Calculated properties

| Crystal | Space group | Case | Functional | Remark | Result | measured |
|---|---|---|---|---|---|---|
| ordered Si0.5Sn0.5 | P-3m1, No. 164 | - | PET-OMAD-S (machine-learned potential) | - | lowest zone-center optical phonon frequency (negative if imaginary) 39.87 cm-1 | - |
| PbLi8 | I4/mmm, No. 139 | on the lattice of Li8Ge | DFT (r2SCAN) | - | calculated E_gap 0.00 eV | - |
| Ga2InAu2 | P63/mmc, No. 194 | +3% uniaxial strain along [0001] | DFT (PBEsol) | doubtful | strain energy 6.574 meV atom⁻¹ | - |
| IrMoSi | P-62m, No. 189 | - | MACE-MPA-0 (machine-learned potential) | - | volume 14.0 Å3/atom | - |
| Al2Se3 | C2/c | - | DFT (PBEsol) | - | volume 21.0 Å3/atom | Al2Se3 (Cc): volume = 24.63 Å³/atom (diffraction) |
| HfZrO4 | I41/a | +1% biaxial strain in the (001) plane, other dimensions held | DFT (r2SCAN) | - | strain energy 3.849 meV atom⁻¹; mean in-plane normal stress in the tension-positive convention 6.044 GPa | - |
| NiTiHf | Pnma, No. 62 | - | DFT (PBEsol) | - | volume 16.1 Å3/atom | - |
| Ga6Mo | Fm-3m, No. 225 | - | PET-OMat-S (machine-learned potential) | without LO-TO splitting | highest Γ-point phonon frequency 242 cm-1 | - |
| FePt4Zn | P4/mmm | - | DFT (r2SCAN) | - | N(E) within ~0.2 eV of E_F 0.506 states/eV per atom; spin polarisation in the vicinity of the Fermi level -31.38 %; largest local spin magnetic moment μ_spin 3.264 Bohr magnetons | - |
| C13H16Ru | P212121, No. 19 | at 2 GPa | HSE06+D3 | doubtful | direction-averaged hole mass m_h (harmonic mean) 7.714 mₑ | - |
| ordered Ga0.2Al0.8N | I-4, No. 82 | +1% uniaxial strain along [110] | hybrid DFT (HSE06) | - | calculated direct gap E_g,dir 4.917 eV | - |
| IrPt | Pm-3m | - | vdW-DF2 | - | N(E) within ~0.2 eV of E_F 1.685 states/eV per atom; mean Fermi velocity ⟨v_F⟩ 3.486 10⁵ m/s; total-energy difference E − E_I41/amd 233.7 meV atom⁻¹ | - |